DFT results

Within r²SCAN+U+rVV10, CuRhO3 (space group P-1) is found to have a bulk modulus B of 178 GPa.

the manganese vanadium tungsten oxide Mn2VWO6 (space group #1) was studied in r²SCAN+U, where its bulk modulus B equals 191 GPa.

GdLuY2RuBr5 (space group #1) was studied in r²SCAN+U, where its bulk modulus B equals 22 GPa.

the zirconium oxide Zr3O (space group #180) was studied in r2SCAN, where its bulk modulus B equals 133 GPa.

Within r2SCAN, the Fe-Sn compound FeSn4 (space group #123) is found to have a bulk modulus B of 60 GPa.

Within r2SCAN, L12 MnPt3 is found to have a bulk modulus B of 229 GPa.

the lanthanum tin telluride La2Sn2Te (space group #139) was studied in r2SCAN, where its bulk modulus B equals 55 GPa.

Within r2SCAN, the hafnium vanadium iron carbide Hf2V3FeC2 (space group #99) is found to have a bulk modulus B of 182 GPa.

Ge2ON2 (space group #58) was studied in r2SCAN, where its bulk modulus B equals 47 GPa.

Within r²SCAN+rVV10, zincblende aluminum phosphide is found to have a bulk modulus B of 92 GPa. Experiment gives AlP (F-43m) a bulk modulus of 95 GPa.

Within r2SCAN, ZrRh4In3 (space group I4/mmm) is found to have a bulk modulus B of 175 GPa.

Within r²SCAN+rVV10, the strontium tin arsenide SrSn2As2 (space group #166) is found to have a bulk modulus B of 48 GPa.

Within r2SCAN, the Co-Al compound Co3Al (space group #123) is found to have a bulk modulus B of 177 GPa.

Within PBEsol, the Ti-Cr-Zn-Ga compound Ti4CrZn3Ga8 (space group #123) is found to have a bulk modulus B of 123 GPa.

Within r2SCAN, CaSnO3 (space group R-3) is found to have a bulk modulus B of 138 GPa. Experiment gives CaSnO3 (Pnma) a bulk modulus of 162.6 GPa (single crystal, single-crystal X-ray diffraction under pressure).

the hafnium niobium iron antimonide Hf3Nb2Fe5Sb5 (space group #44) was studied in r2SCAN, where its bulk modulus B equals 138 GPa.

Within r2SCAN, anti-Ruddlesden–Popper Ca4As2O (space group #139) is found to have a bulk modulus B of 62 GPa.

Within r2SCAN, the Sc-Ti-Pd compound ScTi3Pd12 (space group #229) is found to have a bulk modulus B of 189 GPa.

Within PBEsol, the Ni-Pd-Zn compound Ni3Pd4Zn (space group #123) is found to have a bulk modulus B of 197 GPa.

the lithium nickel silicide LiNi8Si2 (space group #71) was studied in r2SCAN, where its bulk modulus B equals 186 GPa.

the magnesium vanadium oxide MgV2O3 (space group #71) was studied in r²SCAN+U, where its bulk modulus B equals 179 GPa.

the silver zinc indium selenide AgZn2InSe4 (space group #31) was studied in r²SCAN+rVV10, where its bulk modulus B equals 60 GPa.

Within PBEsol, the scandium nickel hydride ScNi3H (space group #221) is found to have a bulk modulus B of 176 GPa.

YSn2S3Cl (space group #8) was studied in r²SCAN+rVV10, where its bulk modulus B equals 35 GPa.